yttrium chloride (YCl₃) [P6₃/m], -2.4% uniaxial strain along [0001], other dimensions held by DFT (PBEsol) -> strain energy 3.999 meV atom⁻¹, uniaxial stress (tension positive) -2.178 GPa
ordered Ba₀.₅Sr₀.₅Hf₀.₅Ti₀.₅O₃ [Cm], +2% uniaxial strain along [001] by DFT (r2SCAN) (remark: doubtful) -> directional harmonic mean hole mass ⟨1/mh*⟩⁻¹ 1.346 mₑ
CaLaAlO₄ [I4mm] by DFT (PBEsol) -> lowest ω_opt(Γ) (< 0 if imaginary) 133.8 cm⁻¹, average high-frequency dielectric constant 4.319, long-wavelength refractive index n∞ averaged over polarisation directions 2.078, optical birefringence (extraordinary minus ordinary) 0.027
ZrTiO4 [Pmn21], -1% biaxial strain in the (001) plane by PET-OMat-S (machine-learned potential) -> strain energy 2.105 meV atom⁻¹, mean in-plane stress σ∥ (positive = tensile) -2.836 GPa
lanthanum copper oxyselenide (LaCuOSe) [P4/nmm], +1% biaxial strain in the (110) plane by DFT (PBE) -> lattice parameter a 4.081 Å, cell length c 8.931 Å, crystallographic density Dx 6.641 g/cm³, mean nearest-neighbor separation 2.461 Å, shortest bond length from Se to its first coordination sphere 2.534 Å, longest Se bond length in the first coordination shell 2.534 Å; vs measured: unstrained LaCuOSe (P4/nmm): a = 4.067, c = 8.797 Å (diffraction)
FeAlNP [P3m1] by DFT-LDA (remark: not the ground state) -> DOS within ~0.2 eV of EF 0.807 states/eV per atom, avg. Fermi velocity vF 2.572 10⁵ m/s, electron spin polarization in an energy window around EF -28.26 %, maximum spin magnetic moment on a single atom 2.853 μ_B
In₂FeF₄ [I4/mmm] by DFT (r2SCAN) (remark: doubtful) -> DOS within ~0.2 eV of EF 0.562 states/eV per atom
HfZrS3Se [P3m1], +2% uniaxial strain along [0001] by MACE-MPA-0+D3(BJ) (machine-learned potential) -> strain energy 1.070 meV atom⁻¹, uniaxial stress (tension positive) 0.709 GPa